| Formula | Symmetry | System | Method | Remark | Result | measured |
|---|---|---|---|---|---|---|
| MgSO₄ (magnesium sulphate) | No. 82 | (100) slab, 5.2-Å-thick slab | DFT-LDA | doubtful: it includes the strain energy of another functional's geometry | specific surface energy 0.31 J m-2 | - |
| La₃RhAl₃Ge₂ | No. 157 | - | GGA-PBEsol | - | average DOS within approximately ±0.4 eV of the Fermi level 0.452 states/eV per atom | - |
| Sc₃AgIn₂ | No. 123 | neutral N interstitial, cell size N_atoms = 24 | r2SCAN meta-GGA | - | largest displacement magnitude among host-lattice atoms 0.338 Å | - |
| PtCoO2 | R-3m | Au substituting for Co, 1 in 7 | r2SCAN+rVV10 | - | substitutional energy 6.17 eV | - |
| NiAgSe₃ | No. 12 | - | GGA-PBEsol | without LO-TO splitting | maximum zone-center phonon frequency (no LO-TO splitting) 250 1/cm | - |
| CoPt2Pd2 | I4/mmm | - | HSE06 hybrid DFT | - | computed bandgap energy 0.00 eV | - |
| WRh7 | Fm-3m | - | r2SCAN meta-GGA | - | average DOS within approximately ±0.4 eV of the Fermi level 1.028 states/eV per atom | - |
| Mg₃Nb₆O₁₁ | No. 164 | Mo at the Mg position (4-fold site), substituted fraction x = 1/6 | GGA-PBEsol | doubtful: the moment doesn't fit the electron count, so bands are partly filled on this k-mesh | computed energy gap between occupied and unoccupied states 0.000 eV | - |
| Au5Zn4Ge | P4/mmm | (110) surface, 4.5 Å film | HSE06 hybrid DFT | - | computed bandgap energy 0.00 eV | - |
| Cu₂HgGeSTe₃(010) | No. 8 | 12.7-Å-thick slab | PET-MAD-S 1.6 (machine-learned potential) | - | specific surface energy 0.42 J m-2 | - |
| Cd₂MnHgTe₄ | No. 25 | Bi at the Mn position, substituted fraction x = 1/4 | GGA-PBEsol | - | substitutional energy 0.80 eV | - |
| LaAu2 | - | (110) film, about 8 Å thick, with Cu for the outermost Au | BLYP | - | work function Φ 2.62 eV | - |
| alpha-EuB₃O₆ | - | neutral vacancy on the B sublattice (4-fold site), cell size N_atoms = 40 | GGA-PBEsol | - | mean radial displacement of the defect's first coordination shell (positive outward) 0.265 Å; largest displacement magnitude among host-lattice atoms 0.490 Å | - |
| AlSb (aluminum antimonide) | No. 216 | Re at the Al position, substituted fraction x = 1/16 | GGA-PBEsol | - | computed largest energy gap near the Fermi level 0.449 eV; computed energy gap between occupied and unoccupied states 0.449 eV | undoped AlSb (F-43m): band gap = 1.6 eV |
| SrCuIn₃ | No. 107 | Zn at the Cu position, substituted fraction x = 1/5 | GGA-PBEsol | - | a 4.520 Å; c-axis lattice parameter 11.92 Å; avg. dopant–NN distance (5 neighbors) 2.723 Å; atomic volume change ΔΩ/Ω0 0.720 % | - |
| Hf₃Sb | No. 82 | - | TM | doubtful: it includes the strain energy of another functional's geometry | heat of formation -0.46 eV/atom | - |
| ZrPd₅As | No. 123 | neutral vacancy on the As sublattice, relative to the pure elements, supercell of 28 atoms | PET-OMAD-S (machine-learned potential) | - | defect formation energy 1.88 eV | - |
| Hf₂TiPt₉ | No. 123 | neutral antisite Pt on the Hf sublattice, relative to the pure elements, supercell of 48 atoms | r2SCAN meta-GGA | doubtful | defect formation energy 4.12 eV | - |
| Fe₇Pt₆ | No. 166 | - | MEAM (force field) | - | C44 123.4 GPa; isotropic Poisson ratio (VRH) 0.280; isotropic aggregate VP 5.020 km/s; polycrystalline transverse sound velocity 2.777 km/s; Debye temperature from elastic constants 390.2 K | - |
| Au₃In₂Sn(010) | No. 11 | 5.8-Å-thick slab | rev-vdW-DF2 | - | work function Φ 4.50 eV | - |
| YNi₄InAl₂ | No. 12 | - | r2SCAN meta-GGA | - | mean atomic volume 15.6 Å^3/atom | - |
| ScFe₆Ge₆(101̄1) | No. 191 | 3.8-Å-thick slab | LDA+SOC | not the ground state | magnetic moment per atom 0.66 Bohr magnetons per atom | - |
| Mg₂CdZn₃O₆ | No. 6 | neutral vacancy on the Mg sublattice (site 1 of 2), cell size N_atoms = 24 | DD-RSH-CAM | doubtful | computed largest energy gap near the Fermi level 1.580 eV | - |
| Mg₃Cu₈In | No. 8 | neutral vacancy on the Cu sublattice (site 6 of 6), relative to the pure elements, supercell of 36 atoms | GGA-PBEsol | - | defect formation energy 1.16 eV | - |
| CaMgAgGa(110) | No. 216 | 9.8-Å-thick slab | r2SCAN+SOC | - | work function Φ 3.12 eV | - |
| Y₄Cu₃AgSe₈ | No. 156 | - | MACE-MPA-0 (machine-learned potential) | - | C44 15.80 GPa; highest zone-center phonon frequency of the computed cell 217.8 1/cm; ΔH_mix relative to YCuSe₂ (P3m1) and YAgSe₂ (P3m1) 6.748 meV/atom; isotropic Poisson ratio (VRH) 0.328; isotropic aggregate VP 4.068 km/s; polycrystalline transverse sound velocity 2.058 km/s | - |
| NaCu₃ZrTe₂S₂ | No. 35 | - | r2SCAN meta-GGA | - | heat of formation -0.75 eV/atom | - |
| LaAg₂Zn₂ | - | (100)-oriented film, ~8 Å thick, indexed on the ordered crystal's axes, outermost Ag replaced by Au | GGA-PBEsol | - | work function Φ 3.70 eV | - |
| 211 MAX phase Nb₂AlC | - | Sb at the Nb position, substituted fraction x = 1/16 | HSE06 hybrid DFT | - | substitutional energy 5.27 eV | - |
| HfTiNi2Cu2Ga2 | P-4m2 | neutral Hf vacancy, 32-atom cell | r2SCAN meta-GGA | - | mean radial displacement of the defect's first coordination shell (positive outward) -0.261 Å; largest displacement magnitude among host-lattice atoms 1.034 Å | - |
| MoSi2O6 | C2/c | - | HSE06 hybrid DFT | - | minimum interatomic distance 1.595 Å | - |
| HfZrGe2O8 | Pm | Ga substituting for Ge (site 2 of 2), 1 in 8 | PBE0 | doubtful | total spin magnetic moment of the cell 0.500 μ_B; highest spin magnetic moment among all atomic sites 0.080 μ_B | - |